| Crystal | Space group | System | Method | Result |
|---|---|---|---|---|
| VMoN₃ | Cmcm | - | DFT (r2SCAN) | maximum local magnetic moment 0.84 μ_B; magnetisation μ_0M 0.39 T; magnitude of the spin polarisation P at the Fermi energy 50 %; ferromagnetic stabilization energy relative to the lowest competing magnetic order 14 meV per magnetic atom |
| Er2Rh9B6 | P6/mmm | - | DFT (r2SCAN) | density ρ 9.69 g/cm3; ΔE vs. competing phases -12 meV/atom; D(E_F) 0.17 per eV per atom |
| LuScAl₂O₆ | Pmc2₁ | - | DFT (r2SCAN) | bulk modulus K 225 GPa |
| BeSiP₂ | P4̄m2 | - | DFT (r2SCAN) | density ρ 2.47 g/cm3; ΔE vs. competing phases 8 meV/atom; E_coh 4.25 eV atom⁻¹ |
| ordered Mg₀.₅Zn₀.₅Se(210) surface | Pna2₁ | - | r2SCAN+rVV10 | surface energy γ 0.54 J/m2 |
| Y₂GaSn(201̄) surface | P2₁/m | - | DFT (r2SCAN) | workfunction 3.35 eV |
| β-Mn-type Mo₃Al₂C | - | - | hybrid DFT (HSE06) | formation energy -0.18 eV atom⁻¹ |
| Na2PaBr6 | Pnnm | (110) surface, slab: large | PET-MAD, on a structure that it relaxed and DFT didn't | adsorption energy E_ads of CO (structure optimized and energy computed with a machine-learning interatomic potential) -0.53 eV |
| NaY₂I₂Cl | I4/mmm | - | r2SCAN+rVV10 | bulk modulus K 28 GPa |
| Ac₂MgTiO₆ | R3̄ | - | DFT (r2SCAN) | density ρ 8.14 g/cm3; ΔE vs. competing phases -58 meV/atom; E_coh 6.61 eV atom⁻¹ |
| Sc₅SbSe₄ | Immm | - | DFT (r2SCAN) | bulk modulus K 83 GPa |
| Sr₂LaAlO₅ | Pbcm | - | an estimate of Ce³⁺'s light (PBEsol ΔSCF and a learned potential's force constants, scaled to measurement) | estimated Ce³⁺ 5d→4f emission energy 2.60 eV |